First-principles data

| crystal | space group | system | functional | remark | result | expt. |
|---|---|---|---|---|---|---|
| CoAl | #8 | - | LDA | - | net magnetic moment 0.0 μB/atom | - |
| NbMoS2Se2 | Cm | - | rev-vdW-DF2 | - | formation energy -0.9 eV/atom | - |
| Pt4S3Se3Te2 | #156 | - | optB88-vdW | - | density of states within about 0.4 eV of the Fermi level 0.580 states/eV per atom | - |
| Ga3Al2N2Sb3 | #8 | - | PBEsol | - | density 5.516 g/cm³; mean distance to the nearest neighbour 2.163 Å; lattice constant a 19.86 Å; lattice constant b 3.723 Å; lattice constant c 5.566 Å; β of the conventional cell 106.2 ° | - |
| ZrSiO4 | #216 | - | r2SCAN | - | volume 23 Å³/atom | ZrSiO4 (I41/amd): volume 10.90 Å³/atom (diffraction) |
| HfSnZr2Te8 | - | 2D sheet | HSE03 | - | calculated band gap 0.0 eV | - |
| wurtzite GaSb | P63mc | - | AM05 | doubtful | elastic constant C44 23.20 GPa; Poisson's ratio (Hill average) 0.239; Vickers hardness (empirical estimate) 4.401 GPa; longitudinal speed of sound in a polycrystal 3.918 km/s; transverse speed of sound in a polycrystal 2.294 km/s; elastic Debye temperature 247.3 K | GaSb (F-43m): Poisson's ratio 0.248 (isotropic average of measured elastic constants), longitudinal speed of sound 4.3 km/s, transverse speed of sound 2.52 km/s, Debye temperature 269 K (from the low-temperature elastic constants, on a single crystal); GaSb (zincblende, F-43m): hardness 450 kgf/mm² |
| ordered Ba0.5Sr0.5O | #123 | at 3 gigapascals | AM05 | - | calculated smallest direct gap 2.038 eV | - |
| CdCu3O4 | #156 | - | PBEsol | - | calculated band gap 0.0 eV | - |
| PbZnSSe | #156 | at 4 gigapascals | PBE | - | hole mass (harmonic mean over directions) 0.659 m_e | - |
| Mg2ZnO3 | #71 | ε_biax = -2% in the (010) plane | PBE | - | lowest optical phonon at the zone centre (negative if imaginary) 173.9 cm⁻¹; mean electronic relative permittivity 3.752 | - |
| PtTe | R-3m | - | optB88-vdW | - | volume 24 Å³/atom | volume 22.65 Å³/atom (diffraction) |